DFT results

compound  symmetry  case  measured  functional  volume [Å^3/atom]
Ta3Nb2N5  Cm, monoclinic  -  -  DFT-PBEsol  10.6
AgInSe2  R-3m, rhombohedral  -  AgInSe2 (I-42d): volume 27.00 Å³/atom (diffraction)  optB88-vdW  23.4
Cu  Fd-3m, cubic  -  Cu (Fm-3m): volume 11.81 Å³/atom (diffraction)  DFT-PBEsol  12.0
rock-salt PaN  -  -  -  DFT-r2SCAN  15.1
ScOF  R-3m, rhombohedral  -  ScOF (P21/c): volume 11.46 Å³/atom (diffraction)  PET-OMat-S (machine-learned potential)  11.2
Nb2AsP  Pc  at 3 GPa  -  PET-OMAD-S+D3(BJ) (machine-learned potential)  15.6
HfTiN2  C2/m, monoclinic  -  -  DFT-r2SCAN  10.6
orthorhombic NiGe  Pnma  -  volume 13.40 Å³/atom (diffraction)  DFT-PBEsol  13.1
Al4TeSe2S  P3m1, trigonal  -  -  PBE+D3(BJ)  25.1
MgGeO3  C2/m, monoclinic  [100] axis strained uniaxially by +1.5%  unstrained MgGeO3 (C2/c): volume 10.88 Å³/atom (293 K, diffraction)  DFT-PBE  11.4
TaTiWMo  Pmmn  +3% uniaxial strain along [100]  -  DFT-r2SCAN  16.5
wurtzite GeC  P63mc, hexagonal  pressure: 4.5 GPa  -  PET-OMAD-S (machine-learned potential)  11.6
BaPbO3  Imma  -1.5% uniaxial strain along [100]  unstrained BaPbO3 (Imma): volume 15.44 Å³/atom (diffraction)  PET-OMat-S+D3(BJ) (machine-learned potential)  16.0
BaGe  Cmcm, orthorhombic  [100] axis strained uniaxially by -1%  unstrained BaGe (Cmcm): volume 32.45 Å³/atom (diffraction)  PET-MAD-S 1.6 (machine-learned potential)  32.9
LaZnPO  P4/nmm, tetragonal  biaxially strained by -1% in the (100) plane  -  PET-OMAD-S (machine-learned potential)  17.2
PbSi4CGe4  R3m, rhombohedral  -  -  DFT (LDA)  20.2